{"formula": "NbAsP", "sg": "No. 8", "xc": "PET-MAD-S 1.6 (machine-learned potential)", "formation energy [eV/atom]": -0.67}
{"formula": "Pb₂F₂ClBr", "sg": "No. 99", "xc": "HSE", "computed widest gap near the Fermi level [eV]": 4.105, "computed gap between filled and empty levels [eV]": 4.105}
{"formula": "sodium lithium fluoride Na₂LiF₃", "sg": "No. 164", "case": "Li-site Mn (Mn_{Li}), 1 in 4", "xc": "GGA-PBE", "lattice constant a [Å]": 3.260, "lattice constant c [Å]": 7.931, "mean distance from the doped site to its 6 nearest neighbours [Å]": 2.266, "change in volume per atom [%]": 5.674}
{"formula": "zinc-blende ZnS", "case": "S-site Br (Br_{S}), 12.5% Br", "xc": "LDA+SOC", "computed widest gap near the Fermi level [eV]": 1.733, "computed gap between filled and empty levels [eV]": 0.000, "measured": "undoped ZnS (cubic, F-43m): band gap = 3.68 eV (298 K)"}
{"formula": "TiRu₂Al intermetallic", "sg": "No. 123", "case": "(110)-oriented surface, 8.5 Å film", "xc": "r²SCAN", "work function [eV]": 4.59}
{"formula": "Sr4NbSnTi2O12", "sg": "I4/mmm", "xc": "LDA", "volume [Å³/atom]": 12.3}
{"formula": "Ge₂Si₃", "sg": "No. 12", "case": "Si-site Ga (Ga_{Si}) (next to 4 Ge), 1 in 18", "xc": "MS2", "remark": "doubtful: it includes the strain energy of another functional's geometry", "substitution energy [eV]": 0.47}
{"formula": "ZrO₂ (zirconium oxide)", "sg": "No. 29", "case": "(100)-oriented surface, 10.5 Å film", "xc": "SevenNet-0+D3(BJ) (machine-learned potential)", "remark": "doubtful: the cells may differ in a second way, such as a distortion that only some of them made, so their differences needn't come from the stated change", "surface energy [J/m2]": 1.48, "measured": "ZrO2 (monoclinic, P21/c): mean surface energy = 1.9 J/m² (surface enthalpy, derived from calorimetric data)"}
{"formula": "TiPd₂Zn intermetallic", "sg": "No. 123", "case": "(110)-oriented surface, 6.8 Å film", "xc": "GGA-PBEsol", "computed band gap [eV]": 0.00}
{"formula": "tungsten molybdenum silicide WMoSi₄", "sg": "No. 12", "case": "(100)-oriented surface, 12.2 Å film", "xc": "GGA-PBE", "mean distance to the nearest neighbour [Å]": 2.578, "distance between the film's outermost nuclei [Å]": 10.28, "shortest distance between two atoms [Å]": 2.522}
{"formula": "TiS (titanium(II) sulfide)", "sg": "No. 187", "case": "(112̄0)-oriented surface, 8.1 Å film", "xc": "LDA", "density of states within about 0.2 eV of the Fermi level [states/eV per atom]": 0.971}
{"formula": "HfSn₂SSe₅", "sg": "No. 8", "xc": "PBE+D3(BJ)", "mean spacing of the layers [Å]": 6.029}
{"formula": "KMnFeAs2", "sg": "Cmme", "case": "(110) surface, 4.9 Å film", "xc": "GGA-PBEsol", "work function [eV]": 3.74}
{"formula": "rock-salt muriate of potash", "sg": "No. 225", "case": "(001)-oriented surface, 6.2 Å film", "xc": "GGA-PBEsol", "ionization energy [eV]": 6.25, "measured": "KCl (Fm-3m): ionisation energy = 8.72 eV (photoelectric threshold)"}
{"formula": "Bi2Sb2Te5Se", "sg": "P1", "case": "neutral Te vacancy (site 3 of 5), 30-atom cell", "xc": "GGA-PBE", "computed widest gap near the Fermi level [eV]": 0.370, "computed gap between filled and empty levels [eV]": 0.370}
{"formula": "yttrium scandium aluminum nitride Y₂ScAlN₄", "sg": "No. 160", "case": "(112̄0)-oriented surface, 4.9 Å film", "xc": "PET-OMAD-S (machine-learned potential)", "surface energy [J/m2]": 2.46}
{"formula": "α-cristobalite silicon dioxide", "sg": "No. 92", "case": "(001)-oriented surface, 10.7 Å film", "xc": "GGA-PBE", "electron affinity [eV]": 4.50, "measured": "SiO2 (phase not stated): electron affinity = 0.9 eV"}
{"formula": "GeAsSe", "sg": "No. 52", "xc": "PBE+D3(BJ)", "lattice constant a [Å]": 5.113, "lattice constant b [Å]": 10.19, "lattice constant c [Å]": 11.48, "density [g/cm³]": 5.030, "mean distance to the nearest neighbour [Å]": 2.415, "mean spacing of the layers [Å]": 5.739, "measured": "a = 5.062, b = 10.117, c = 11.687 Å (diffraction, on the paper's own axes), density = 5.03 g/cm³ (X-ray density, X-ray diffraction)"}
{"formula": "Chevrel-phase lanthanum molybdenum sulfide", "case": "neutral vacancy on the Mo sublattice (V_{Mo}), 30-atom cell, from the pure elements", "xc": "GGA-PBE", "formation energy [eV]": 2.52}
{"formula": "GaAl2BN4", "sg": "Fmm2", "case": "neutral Ga-on-Al antisite (site 1 of 2), 32-atom cell", "xc": "HSE06@PBE", "computed widest gap near the Fermi level [eV]": 4.122, "computed gap between filled and empty levels [eV]": 4.122}
{"formula": "platinum palladium silicide PtPdSi", "sg": "No. 119", "case": "Pt-site Co (Co_{Pt}), 1 in 8", "xc": "MACE-MPA-0 (machine-learned potential)", "substitution energy [eV]": 1.11}
{"formula": "titanium zinc silicide Ti₂ZnSi", "sg": "No. 47", "xc": "PET-MAD-S 1.6 (machine-learned potential)", "shear modulus (Hill average) [GPa]": 48.89, "Young's modulus (Hill average) [GPa]": 129.5, "Poisson's ratio (Hill average)": 0.324, "longitudinal speed of sound in a polycrystal [km/s]": 5.946, "transverse speed of sound in a polycrystal [km/s]": 3.033, "elastic Debye temperature [K]": 412.3}
{"formula": "NiFe", "sg": "Fmmm", "case": "Cu substituting for Ni (next to 7 Fe and 5 Ni), 25% Cu", "xc": "rev-vdW-DF2", "density of states within about 0.4 eV of the Fermi level [states/eV per atom]": 0.893, "spin polarisation near the Fermi level [%]": -34.17, "net spin moment of the cell [μB]": 11.74, "largest spin moment on one atom [μB]": 2.545}
{"formula": "LiPtIn2", "sg": "Fm-3m", "xc": "GGA-PBE", "density of states within about 0.4 eV of the Fermi level [states/eV per atom]": 0.261}